Computed values

CaCu2O3 in Pmmn
functional: r²SCAN
me* along a: 1.2 mₑ
electron effective mass along b: 17 mₑ
electron effective mass along c: 28 mₑ

columbite-type NiV2O6 in Pbcn
functional: r2SCAN+U
elastic stiffness constant C44: 83.7 GPa
elastic stiffness constant C55: 115 GPa
elastic stiffness constant C66: 46.3 GPa

Li2BaSi in Pmmn
functional: r²SCAN
atomic volume: 24.8 Å³ per atom
lab value: volume 25.00 Å³/atom (diffraction)

Ta5Mn24 in I-43m
functional: r²SCAN
modulus of rigidity: 74.2 GPa
Young's modulus (Y): 172 GPa
Poisson's ratio σ: 0.16
crystal density: 9.00 g cm⁻³
bulk modulus (K): 83.2 GPa
Ranganathan–Ostoja-Starzewski anisotropy index: 0.31

BaMg2Sb2 in Pnma
functional: r2SCAN+rVV10
atomic volume: 31.4 Å³ per atom
lab value: BaMg2Sb2 (P-3m1): volume 31.92 Å³/atom (diffraction)

fcc YH3
functional: r²SCAN
ΔHf: -0.63 eV per atom
lab value: YH3 (hexagonal, P-3c1): formation enthalpy -265.7 kJ/mol (298 K)

CuCo3(PO4)4 in Pm
functional: r2SCAN+U
effective mass of holes at an angle of 3° to [10−1]: 3.7 mₑ
mh* (∥ b): 9.0 mₑ
mh* (23° from a*): 29 mₑ

ZrIn in P4/mmm
functional: r²SCAN
modulus of rigidity: 55.0 GPa
Young's modulus (Y): 140 GPa
Poisson's ratio σ: 0.27
crystal density: 7.80 g cm⁻³
bulk modulus (K): 101 GPa
Ranganathan–Ostoja-Starzewski anisotropy index: 0.85